With r²SCAN+rVV10, we obtain for triclinic Ge7Si9 (P1, No. 1) a bulk modulus of 88 GPa. With r2SCAN meta-GGA, we obtain for the trigonal EuZn2Sb2 (10-12) surface (P-3m1, No. 164) (remark: on (10−12), N next to Zn, H to Sb and Zn) a barrier to splitting gaseous NH3 in r2SCAN of 0.61 eV, a barrier to splitting adsorbed NH3 in r2SCAN of 1.53 eV and a transition-state energy for splitting NH3 in r2SCAN of 0.607 eV. With r2SCAN meta-GGA, we obtain for a neutral Ga vacancy in hexagonal SrPd6Ga4 (P-6m2, No. 187) (Ga-rich conditions) a formation energy of 1.84 eV. Calculations on hexagonal Y3GaN2 (P63/mmc, No. 194) with r²SCAN+rVV10 yield a shear modulus of 76 GPa and a Young's modulus of 187 GPa. With r2SCAN meta-GGA, we obtain for the triclinic KGdMo2O8 (0 0 1) surface (P-1, No. 2) a surface energy of 0.24 J/m2. Calculations on tetragonal AgSbN2 (I-42d, No. 122) with r2SCAN meta-GGA yield a volume of 15.4 Å³/atom. Calculations on hexagonal Mn2Co3Si (P63/mmc, No. 194) with r2SCAN meta-GGA yield a formation energy of -0.27 eV/atom. Calculations on monoclinic Sr2Rh2Si (C2/c, No. 15) with r2SCAN meta-GGA yield a bulk modulus of 60 GPa. Calculations on monoclinic Pb2TeO5 (C2/c, No. 15) with HSE06 hybrid DFT yield a volume of 14.9 Å³/atom. Experimentally, Pb2TeO5 (C2/c) has a volume of 14.66 Å³/atom (diffraction). With r2SCAN meta-GGA, we obtain for monoclinic Ir8As23N (Pm, No. 6) a shear modulus of 92 GPa and a Young's modulus of 227 GPa. Calculations on tetragonal HgZnGe2As4 (I-4, No. 82) with HSE06 hybrid DFT yield a calculated least direct gap of 0.37 eV and a calculated band gap with spin-orbit coupling of 0.24 eV. With HSE06 hybrid DFT, we obtain for AgBiS2 (R-3m) a calculated band gap of 1.05 eV. As measured, AgBiS2 (phase not stated) has an optical gap of 0.9 eV (reflectivity). Calculations on the monoclinic Hf5Zr2N2 (4 0 1) surface (C2/m, No. 12) with DFT (PBEsol) yield a surface energy of 1.72 J/m2. Calculations on ScFe15Pt40 (P1) with r2SCAN meta-GGA yield a shear modulus of 67 GPa and a Young's modulus of 183 GPa. With r2SCAN meta-GGA, we obtain for Al2Te2Se (Cc) (elements: metals) an energy of the cheapest swap of two unlike atoms of 4.70 eV. With r²SCAN+rVV10, we obtain for the chalcopyrite ZnSnP2 (1 1 2) surface (I-42d, No. 122) (remark: may be polar) a surface energy of 1.15 J/m2. With r2SCAN meta-GGA, we obtain for orthorhombic SrNiZn (Pnma, No. 62) a volume of 20.5 Å³/atom. With r2SCAN meta-GGA, we obtain for tetragonal CuBiSbAs (P4/mmm, No. 123) a shear modulus of 23 GPa and a Young's modulus of 63 GPa. Calculations on Pb6GeO8 (F-43m) with r2SCAN meta-GGA yield a density of 7.58 g/cm³, an energy above competing phases of 8 meV/atom and a cohesive energy of 4.28 eV/atom. With r2SCAN meta-GGA, we obtain for a dilute Cd impurity in Ti3GaC2 MAX phase a heat of solution of Cd of 0.16 eV, a heat of solution of Cd at saturation of 0.32 eV and a change of volume by one atom of Cd of 4.6 Å³. Calculations on a substitutional Br impurity at the O site in orthorhombic V2O5 (Pnma, No. 62) with the study of a defect in HSE06 (with r²SCAN+rVV10's lattice and size correction) yield a defect's donor level by HSE06, below the conduction-band bottom of 1.37 eV and a defect's deepest level by HSE06, from the nearer band edge of 1.37 eV. Calculations on Al2Te3 (Cc) with r2SCAN meta-GGA yield a calculated band gap of 1.83 eV. In the lab, Al2Te3 (phase not stated) shows a band gap of 2.4 eV. Calculations on orthorhombic ZrAu3 (Pmmn, No. 59) with DFT (PBEsol) yield a shear modulus of 54 GPa and a Young's modulus of 148 GPa. With r2SCAN meta-GGA, we obtain for orthorhombic Cu2SiTe2Se (Cmc21, No. 36) a formation energy of -0.16 eV/atom.